GaAlIn8P6As4 in C2 / r²SCAN / average electron effective mass: 0.07 mₑ
AgAl5 in P-3m1 / GGA-PBEsol / volume: 16.2 Å³/atom
Cs2CuH4 in I4/mmm / GGA-PBEsol / magnetization M: 0.08 Bohr magnetons per atom
YbNi2As2 in I4/mmm, -1% biaxial strain in the (100) plane / HSE / volume: 15.8 Å³/atom
InAgSe2 in Ama2 / MACE-MPA-0 (machine-learned potential) (remark: without LO-TO splitting) / highest optical phonon frequency at Γ: 216 cm⁻¹; vs expt.: InAgSe2 (I-42d): highest zone-centre phonon = 219 cm⁻¹ (single crystal, polarised far-infrared reflectivity at room temperature)
TaAuF6 in R-3 / PBE0 / calculated min. direct gap: 4.658 eV
Sc3S2 in R-3m, biaxially strained by -3% in the (10-10) plane / r²SCAN / volume: 18.9 Å³/atom
AgGaSO in P1, P1 order with 60% unlike pairs / SevenNet-0 (machine-learned potential) / B_0: 53 GPa
MgIn2Se2Te2 in C2 / GGA-PBEsol (remark: doubtful) / direction-averaged optical dielectric constant: 8.300 / orientationally averaged refractive index in the long-wavelength limit: 2.881
Al3In3P4As2 in P3m1 / PBEsol+D3 / orientationally averaged effective hole mass (harmonic average): 0.228 mₑ
GeH3BCl5AsSi in P2_1/m, pressurized to 1 GPa / r2SCAN+D3(BJ) (remark: doubtful) / orientationally averaged effective hole mass (harmonic average): 1.640 mₑ
Zn5CdSe4Te2 in P31m, biaxially strained by -1.6% in the (0001) plane / PBEsol0 / calculated electronic band gap: 2.35 eV
ZnSrS2O8 in P-3 / GGA-PBEsol / orientationally averaged effective hole mass (harmonic average): 2.010 mₑ / Voigt–Reuss–Hill shear modulus: 30.48 GPa / Young's modulus E in the Hill approximation: 73.82 GPa / elastic stiffness coefficient c11: 77.45 GPa / elastic stiffness coefficient c12: 7.34 GPa
InZn7Ba2 in P-4m2 / PET-OMat-S (machine-learned potential) (remark: doubtful: it relaxed to a cell whose proportions differ from the given one's by over 8%) / elastic stiffness coefficient c44: 21.30 GPa / ν_H: 0.339 / longitudinal wave speed c_L in a polycrystal: 3.097 km s⁻¹ / transverse sound velocity v_t of the polycrystalline aggregate: 1.529 km s⁻¹ / Θ_D (elastic): 177.9 K
OsO4 in I-42m / MVS / average electron effective mass: 2.08 mₑ
Ni5Te8 in C2/m / GGA-PBEsol / volumetric mass density: 8.050 g cm⁻³ / mean distance to the closest neighbouring atom: 2.579 Å / cell length a: 10.42 Å / unit cell dimension b: 7.726 Å / c: 8.500 Å / lattice angle β of the conventional cell: 127.6 deg
Ir3Co in Pm-3m, biaxially strained by +2.4% in the (001) plane / GGA-PBEsol / volume: 13.5 Å³/atom
AlPSSe3 in P1 / SCAN (remark: doubtful: it includes the strain energy of another functional's geometry) / formation energy from the elements: -0.52 eV atom⁻¹
CaI2 in Pnma / HSE / Voigt–Reuss–Hill shear modulus: 6.05 GPa / Young's modulus E in the Hill approximation: 15.20 GPa / ν_H: 0.256 / longitudinal wave speed c_L in a polycrystal: 2.217 km s⁻¹ / transverse sound velocity v_t of the polycrystalline aggregate: 1.270 km s⁻¹ / Θ_D (elastic): 119.6 K
Sn4Cd4PNAs6 in P1 / GGA-PBEsol / formation energy from the elements: -0.01 eV atom⁻¹
C10H10I2CdN6O2 in P-1 / GW (G₀W₀@r2SCAN) / calculated min. direct gap: 4.271 eV
dry ice (CO2) / r2SCAN+D3(BJ)-ATM / formation energy from the elements: -1.41 eV atom⁻¹
Al4SrBaGe4 in Cmmm, +4.5% [100]/[001] shear strain / GGA-PBEsol (remark: doubtful) / energy difference ΔE with respect to the unstrained lattice: 2.904 meV/atom
ZrO2 in Pbca / TPSS / calculated electronic band gap: 3.95 eV; vs expt.: ZrO2 (phase not stated): band gap = 5.8 eV
ZnAg4Sr in P-6m2, biaxially strained by +1% in the (0001) plane / HISS / volume: 22.1 Å³/atom
Sn2ZnY in P4/nmm / GGA-PBEsol / volume: 22.4 Å³/atom
Hg2PoTe in P4/mmm, +3% uniaxial strain along [110] / MS-B86bl / calculated electronic band gap: 0.00 eV
Mo4SSe3Te4 in Cm / r2SCAN+rVV10 / formation energy from the elements: -0.54 eV atom⁻¹
TiCaCl5 in C2/c / r2SCAN+D3(BJ) / volume: 25.9 Å³/atom
Al2Mg3O6 in R3m / HSE / volume: 10.4 Å³/atom
InPdCoHf in P4_2/mmc / GGA-PBEsol (remark: doubtful) / DOS within ~0.4 eV of E_F: 0.661 states/eV per atom / spin polarization around the Fermi energy: -7.52 % / highest spin moment of any atom: 0.725 μ_B / relative energy vs. F-43m ordering: -13.03 meV/atom
WMo2Se4Te2 in P3m1 / rev-vdW-DF2 (remark: doubtful) / average electron effective mass: 0.74 mₑ